HSE06+D3 run on O in #63, under 1.5 GPa (remark: without LO-TO splitting) finished: highest optical phonon frequency at Γ = 1724 cm-1
HSE06 run on MgLa2SnO6 in #148 (remark: without LO-TO splitting) finished: highest optical phonon frequency at Γ = 690 cm-1 [observed: MgLa2SnO6 (P21/c): highest zone-centre phonon = 668.6 cm⁻¹ (powder, Raman)]